First-principles data

AM05 predicts that the manganese zinc germanide Mn₆ZnGe in P6̄m2 (remark: doubtful: it includes the strain energy of another functional's geometry) has an energy of formation of 0.03 eV per atom. PET-OMat-S (machine-learned potential) gives Ge4 Se2 Sn3 Te5 in R3m an energy of formation of -0.20 eV per atom. rSCAN predicts that Ru₂Al₃ intermetallic in I4/mmm (remark: doubtful: it includes the strain energy of another functional's geometry) has an energy of formation of -0.77 eV per atom. DFT-r2SCAN gives Pt₃Al₅ intermetallic in C2/m an energy of formation of -0.72 eV per atom. DFT (LDA) gives C4 N1 Ti5 in Immm (remark: doubtful: it includes the strain energy of another functional's geometry) an energy of formation of -1.29 eV per atom. PET-MAD-S 1.6 (machine-learned potential) predicts that chalcopyrite AgTlTe₂ has an energy of formation of -0.18 eV per atom. In experiments on AgTlTe2 (I-4m2), the formation enthalpy is -62.1 kJ/mol (298 K, EMF). SCAN predicts that the calcium scandium iron sulfide CaSc₂FeS₆ in R3̄ (remark: doubtful: it includes the strain energy of another functional's geometry) has an energy of formation of -1.52 eV per atom. PET-OMat-S (machine-learned potential) gives CsRbTeSe in P3m1 an energy of formation of -0.92 eV per atom. DFT-PBEsol gives ordered In₀.₅Ga₀.₅P₀.₇₅As₀.₂₅ in R3m an energy of formation of -0.27 eV per atom. rev-vdW-DF2 predicts that AuCuBi2O2S2 in P-4m2 has an energy of formation of -0.70 eV per atom. DFT (LDA) predicts that Cl2 F6 Fe1 in R3̄ has an energy of formation of -1.59 eV per atom. DFT-r2SCAN gives ordered Ba₁.₅Ca₀.₅RhO₄ in P3̄m1 an energy of formation of -1.99 eV per atom.